{"compound": "MnP-type nickel monogermanide", "method": "DFT (LDA)", "lattice parameter along the a axis [Å]": 5.236, "unit-cell edge length b [Å]": 3.429, "c [Å]": 5.673, "crystallographic density Dx [g cm⁻³]": 8.565, "nearest-neighbor distance averaged over all atoms [Å]": 2.298, "minimum interatomic distance [Å]": 2.298, "lab value": "a = 5.381, b = 3.428, c = 5.811 Å (on the paper's own axes)"}
{"compound": "ordered PbS0.5Se0.5", "space_group": "#166", "method": "DFT-HSE06", "theoretical minimum vertical band gap [eV]": 0.938, "lab value": "PbS0.5Se0.5 (alloy, Fm-3m): band gap 0.33 eV (300 K)"}
{"compound": "CdCl2-type CdBr2", "space_group": "R-3m", "system": "sheet, 2 layers", "method": "r²SCAN+D4", "CBM depth below vacuum [eV]": 3.90}
{"compound": "ordered Sc0.5In0.5N", "space_group": "#166", "system": "(11-20) surface plane, 8.1 Å film", "method": "DFT-PBE", "electron work function [eV]": 3.90}
{"compound": "Sc2Al2SiO8", "space_group": "#12", "method": "DFT-PBEsol", "mean atomic volume [Å3/atom]": 10.1}
{"compound": "MnSe", "space_group": "Fm-3m", "method": "MACE-MPA-0 (machine-learned potential)", "mean atomic volume [Å3/atom]": 20.1, "lab value": "MnSe (P63mc): volume 24.70 Å³/atom (diffraction)"}
{"compound": "vacancy-ordered double perovskite rubidium hexabromostannate(IV)", "space_group": "#225", "system": "(111) surface plane, 6.1 Å film", "method": "rSCAN", "valence band maximum below the vacuum level [eV]": 6.74}
{"compound": "Ba2LaNbO6", "space_group": "#12", "system": "V_{O}^{0} (4-fold site), 40-atom cell, from the pure elements", "method": "DFT-r2SCAN", "defect formation energy [eV]": 6.70}